Calculated properties

1. hexagonal perovskite cesium magnesium chloride, +0.5% equibiaxial strain in (0001): PBE0@PBE computed minimum direct band gap 7.178 eV [lab value: unstrained CsMgCl3 (P63/mmc): band gap 8.5 eV]
2. monoclinic ZnSn2GeO4 (space group Cm), +2.4% equibiaxial strain in (100): rSCAN computed minimum direct band gap 2.044 eV
3. Ba3SnS5 (space group I4/mcm), +3% biaxial strain in the (001) plane, other dimensions held: PBEsol computed minimum direct band gap 1.605 eV
4. cubic KLaHfTiO6 (space group F-43m): optB88-vdW computed minimum direct band gap 2.458 eV
5. hexagonal YLuO3 (space group P63/mmc): LDA computed minimum direct band gap 3.026 eV
6. ScInAl2Se6 (space group R3): rSCAN computed minimum direct band gap 1.812 eV
7. trigonal In2Ga5AlP8 (space group P3m1): HSE06@PBE computed minimum direct band gap 1.488 eV
8. trigonal YAl2BN4 (space group P3m1): HSE06 computed minimum direct band gap 3.156 eV
9. orthorhombic GeSiO4 (space group Pmn21), +2.4% equibiaxial strain in (001): PBE computed minimum direct band gap 2.378 eV
10. InSb3Se3Te3, two-dimensional structure: HSE06@PBE computed minimum direct band gap 1.175 eV
11. stishovite (SiO2) (space group P42/mnm): PBEsol computed minimum direct band gap 5.323 eV [lab value: optical gap 8.75 eV (single crystal, 290 K, optical absorption threshold)]
12. cubic perovskite strontium titanate, external pressure of 4.5 GPa: GW (G0W0@PBE) computed minimum direct band gap 3.729 eV [lab value: SrTiO3 (cubic perovskite, Pm-3m) at ambient pressure: smallest direct gap 3.75 eV]
13. berlinite (AlPO4) (space group P3221): PBE0@PBE computed minimum direct band gap 8.475 eV
14. orthorhombic In3AlP4 (space group Pmm2): PBE computed minimum direct band gap 0.960 eV [lab value: In3AlP4 (alloy, P63mc): band gap 2.05 eV (nanostructure, 300 K, cathodoluminescence)]
15. Mg2GeSiN4 (space group Pc), at 5 GPa: r2SCAN computed minimum direct band gap 4.496 eV
16. 4H-silicon carbide, -2.4% equibiaxial strain in (0001): HSE06@PBE computed minimum direct band gap 4.326 eV [lab value: unstrained SiC (cubic, F-43m): smallest direct gap 6.0 eV (300 K)]
17. rhombohedral InGaO3 (space group R-3), (0001) biaxial strain, ε∥ = +3.6%, ε⊥ = 0: HSE06@PBE computed minimum direct band gap 2.440 eV [lab value: unstrained InGaO3 (β-Ga2O3 type, C2/m): band gap 3.3 eV (approximate)]
18. monoclinic SnSi2O6 (space group C2), (001) biaxial strain, ε∥ = -2.25%, ε⊥ = 0: HSE06@PBE computed minimum direct band gap 5.465 eV
19. orthorhombic titanium dioxide (space group Pnma): r2SCAN computed minimum direct band gap 3.753 eV [lab value: TiO2 (anatase, I41/amd): smallest direct gap 3.5 eV]
20. monoclinic Al3B5N8 (space group C2), +3% equibiaxial strain in (100): HSE06@PBE computed minimum direct band gap 4.242 eV
21. Sc5InN6 (space group Cmmm): HSEsol computed minimum direct band gap 1.497 eV
22. orthorhombic BaSnHf2O6 (space group Amm2): PBE computed minimum direct band gap 3.498 eV
23. hexagonal Y2InGaO6 (space group P-6m2), +1% equibiaxial strain in (10-10): PBEsol computed minimum direct band gap 2.520 eV
24. Al3P2As (space group P3m1): r2SCAN computed minimum direct band gap 2.812 eV